Task: estimate the PBEsol result for WCoNiSi3 (space group Pmm2).
Answer: theoretical E_g 0.0 eV

Q: What does HSE06 give for TiFeO3 (space group Amm2) (remark: without LO-TO splitting)?
A: The maximum zone-center phonon frequency (no LO-TO splitting) is 679 1/cm.
When TiFeO3 (ilmenite, R-3) is measured, the highest zone-centre phonon is 681.7 cm⁻¹ (300 K, Raman spectroscopy).

Q: What does MACE-MPA-0 (machine-learned potential) give for MgTa2C (space group P6_3/mmc)?
A: The heat of formation is -0.3 eV per atom.

Task: estimate the HSE06 result for B4CO4 (space group I-4).
Answer: heat of formation -1.8 eV per atom

Task: estimate the r2SCAN result for fct FePt (pressurized to 3 GPa).
Answer: ΔV/V -1.307 %

Q: What does LDA give for RbIBr2 (space group R-3m)?
A: The orientationally averaged electronic relative permittivity ε_r,∞ is 3.859, the zero-frequency electronic refractive index (directional average) is 1.964 and the double refraction (n_e − n_o) is 0.637.

Task: estimate the PBEsol result for TaV2CN2 (space group Cm) (on the lattice of TaNb2CN2).
Answer: λ_e-ph 0.550 and electron mean free path at room temperature 1.846 nm

Q: What does HSE06 give for Zn4STe3 (space group P3m1)?
A: The heat of formation is -0.6 eV per atom.

Q: What does PBEsol give for Hf3VP4 (space group P3m1)?
A: The heat of formation is -1.2 eV per atom.

Task: estimate the r2SCAN+rVV10 result for h-BN (uniaxial [11-20] strain of +0.5%).
Answer: average volume per atom 9 Å^3/atom
Measurements on unstrained BN (P63/mmc) find a volume of 9.04 Å³/atom (diffraction).

Task: estimate the r2SCAN50 result for CdSn4S2Se3 (space group R3m).
Answer: average volume per atom 35 Å^3/atom

Q: What does MACE-MPA-0 (machine-learned potential) give for Ca3ZnO4 (space group Cmmm)?
A: The average volume per atom is 13 Å^3/atom.

Task: estimate the LDA result for Cs2Sn2Br2Cl3I (space group Amm2).
Answer: heat of formation -1.5 eV per atom

Q: What does rVV10 give for As2OSe2 (space group P2_1)?
A: The conduction-band effective mass is 0.14 m0.

Task: estimate the Stillinger-Weber (force field) result for CdZn3Se3Te (space group P3m1) (uniaxial [11-20] strain of +0.75%).
Answer: average volume per atom 25 Å^3/atom

Q: What does r2SCAN give for B2 VRu (space group Pm-3m)?
A: The DOS near E_F (about ±0.4 eV) is 1.565 states/eV per atom.

Task: estimate the r2SCAN result for La2O3 (space group R-3c).
Answer: average volume per atom 18 Å^3/atom
Measurements on La2O3 (Ia-3) find a volume of 18.62 Å³/atom (diffraction).

Task: estimate the MACE-MPA-0 (machine-learned potential) result for Rb2BaSrI6 (space group R3).
Answer: heat of formation -1.8 eV per atom

Q: What does RS-DDH give for B2NP (space group P-4m2) (+3% isotropic strain within the (110) plane)?
A: The theoretical E_g is 1.7 eV.

Task: estimate the SevenNet-0 (machine-learned potential) result for CuPt-ordered GaAlAs2 (space group R3m) (-0.75% isotropic strain within the (0001) plane).
Answer: average volume per atom 23 Å^3/atom

Task: estimate the PBEsol result for Ir8PdPt (space group P4/m) (remark: without LO-TO splitting).
Answer: maximum zone-center phonon frequency (no LO-TO splitting) 212 1/cm

Q: What does LDA give for Ir4CuAl3 (space group P4/mmm)?
A: The DOS near E_F (about ±0.2 eV) is 0.364 states/eV per atom.

Q: What does SCAN+rVV10 give for Sc2Se3 (space group P2_1/m)?
A: The heat of formation is -1.9 eV per atom.

Task: estimate the PBEsol result for Pb4CdSTe4 (space group R3m).
Answer: bulk modulus K 50 GPa

Task: estimate the HISS result for TiMnRhSi (space group F-43m).
Answer: average volume per atom 12 Å^3/atom

Q: What does PBEsol give for BaPdTe2O6 (space group C2/c)?
A: The theoretical E_g is 1.8 eV.

Q: What does rVV10 give for SnCl3 (space group C2/m)?
A: The theoretical E_g is 2.2 eV.

Task: estimate the SevenNet-l3i5 (machine-learned potential) result for Sc3InN4 (space group I4/mmm).
Answer: average volume per atom 12 Å^3/atom

Q: What does r2SCAN+rVV10 give for MgSiO3 (space group Pmma)?
A: The conduction-band effective mass is 0.43 m0.

Q: What does HSE06+D3(BJ) give for Pt3SeS3Te2 (space group P3m1) (+2.4% isotropic strain within the (0001) plane)?
A: The average volume per atom is 19 Å^3/atom.

Q: What does BEEF-vdW give for Cd2ScPd2 (space group C2/m)?
A: The DOS near E_F (about ±0.2 eV) is 0.514 states/eV per atom.

Task: estimate the r2SCAN-L result for Hf2MoFe (space group Fm-3m).
Answer: DOS near E_F (about ±0.2 eV) 1.315 states/eV per atom